First-principles data

Q: What does HSE12s+SOC give for MgTa₂O₆ [C2/m] (remark: doubtful)?
A: The hole effective mass (harmonic mean over directions) is 2.335 m0.

Task: estimate the rev-vdW-DF2 result for beta-Y₂Si₂O₇.
Answer: theoretical energy gap 4.82 eV

Q: What does WC give for LaNiSb [F4̄3m] (in the LuNiSb lattice)?
A: The maximum spin magnetic moment on a single atom is 0.000 μ_B.

Task: estimate the MACE-MPA-0 (machine-learned potential) result for CoCu₂Ag₂ [P3m1] (external pressure of 16 GPa).
Answer: volume per atom 14.1 Å³ per atom

Task: estimate the PBEsol+D3(BJ) result for SnBi₃ [R3̄m].
Answer: theoretical energy gap 0.00 eV

Task: estimate the PBEsol result for NaCuHgSnSSe₃ [P1].
Answer: transverse sound velocity vt of the polycrystalline aggregate 1.512 km/s and elastic Debye temperature θD 171.3 K

Q: What does HSE12s give for YAgCu [I4mm]?
A: The theoretical energy gap is 0.00 eV.

Task: estimate the PBEsol result for In₂B₃P₃As₂ [R3m].
Answer: E_f 0.04 eV per atom

Task: estimate the PBEsol result for BaLuPd₂P₂ [P3̄m1] (in the BaLaPd₂P₂ lattice).
Answer: product of resistivity and electron mean free path along the c direction 1565 10⁻¹⁶ Ω m²

Task: estimate the HSE06 result for NiSi₂ [Fm3̄m] (under biaxial strain of +2.25% in the (110) plane).
Answer: theoretical energy gap 0.00 eV

Task: estimate the r2SCAN result for HfPb₂GeO₈ [Imm2].
Answer: volume per atom 12.4 Å³ per atom

Task: estimate the HSE06 result for Ba2ZrSnO6 [Fm-3m] (at 2 GPa).
Answer: volume per atom 14.2 Å³ per atom

Q: What does r2SCAN give for GaB4As3PSb [P1] (-2.4% uniaxial strain along [100])?
A: The a is 4.902 Å, the b-axis length is 6.108 Å, the c is 6.121 Å, the mass per unit volume is 5.279 g/cc, the mean NN distance is 2.081 Å and the distance from boron to the closest atom in its first coordination shell is 1.978 Å.

When unstrained SiS2 (I-42d) is measured, the volume is 21.34 Å³/atom (diffraction).
Task: estimate the LDA result for tetragonal SiS₂ (under biaxial strain of +0.8% in the (001) plane).
Answer: volume per atom 20.6 Å³ per atom

Task: estimate the LDA result for HfTaAl₄ [F4̄3m].
Answer: E_f -0.32 eV per atom

Q: What does PBEsol give for LuSnSbO₆ [P312]?
A: The theoretical energy gap is 2.77 eV.

Q: What does HISS give for RbAgZnO2 [I4mm]?
A: The theoretical lowest direct bandgap is 2.155 eV.

Q: What does MACE-MPA-0 (machine-learned potential) give for CaBiO₂I [I4mm]?
A: The E_f is -1.98 eV per atom.

Q: What does r2SCAN+rVV10 give for BaAlIn₃ [I4mm]?
A: The theoretical energy gap is 0.00 eV.

Task: estimate the r2SCAN result for VTa₂W₃ [P4/mmm].
Answer: volume per atom 16.0 Å³ per atom

Q: What does TM give for GaAsO₃ [R3m] (remark: doubtful: the cell isn't fully relaxed)?
A: The E_f is -1.55 eV per atom.

Task: estimate the AM05 result for CdAl₅ [P1̄] (remark: doubtful: the cells may differ in a second way, such as a distortion that only some of them made, so their differences needn't come from the stated change).
Answer: density of electronic states g(E) within roughly 0.2 eV on either side of the Fermi level 0.343 states/eV per atom

Q: What does rVV10 give for TaTiMoS₆ [P3m1]?
A: The lowest optical-branch frequency at the BZ center (negative for an imaginary mode) is 20.71 1/cm.

Task: estimate the r2SCAN result for rock-salt HfN [Fm-3m].
Answer: λ 0.956 and electron mean free path at room temperature 4.350 nm